First-principles data

DFT (PBEsol) gives SiTi in Fm-3m (-1.5% biaxial strain in the (001) plane, other dimensions held) (remark: without LO-TO splitting) a highest zone-center phonon of 433 cm-1.

DFT (PBE) gives Ca3SbN in Pm-3m (-2% uniaxial strain along [110]) (remark: without LO-TO splitting) a highest zone-center phonon of 335 cm-1.

DFT (PBE) predicts that half-Heusler HfPtGe in F-43m (remark: without LO-TO splitting) has a highest zone-center phonon of 177 cm-1.

Experiment gives unstrained ZrO2 (monoclinic, P21/c) a highest zone-centre phonon of 753 cm⁻¹ (powder, Raman spectroscopy). DFT (PBE) predicts that rutile-type ZrO2 in P42/mnm (+2.4% biaxial strain in the (001) plane) (remark: without LO-TO splitting) has a highest zone-center phonon of 711 cm-1.

MACE-MPA-0 (machine-learned potential) predicts that BaPbRu2O6 in Imm2 (remark: without LO-TO splitting) has a highest zone-center phonon of 540 cm-1.

As measured, PtS2 (P-3m1) has a highest zone-centre phonon of 343 cm⁻¹ (film, Raman). PET-MAD-S 1.6+D3(BJ) (machine-learned potential) gives PtS2 (platinum disulfide) in P-3m1 (remark: doubtful: it relaxed to a cell whose proportions differ from the given one's by over 8%; without LO-TO splitting) a highest zone-center phonon of 352 cm-1.

SevenNet-l3i5 (machine-learned potential) predicts that NiSnO3 in R3c (remark: without LO-TO splitting) has a highest zone-center phonon of 651 cm-1.

PET-OMat-S (machine-learned potential) gives ZrSnPt2S8 in C2/m (remark: without LO-TO splitting) a highest zone-center phonon of 324 cm-1.

PET-OMat-S (machine-learned potential) gives Ni8GeSi7 in Pm (remark: without LO-TO splitting) a highest zone-center phonon of 400 cm-1.

rVV10 predicts that Al4TeSeS2 in P3m1 (remark: without LO-TO splitting) has a highest zone-center phonon of 446 cm-1.

CHGNet 0.3.0 (machine-learned potential) predicts that L12 LiAl3 (remark: without LO-TO splitting) has a highest zone-center phonon of 325 cm-1.

PET-OMAD-S (machine-learned potential) gives K3Sb2Cl9 in P321 (remark: without LO-TO splitting) a highest zone-center phonon of 291 cm-1.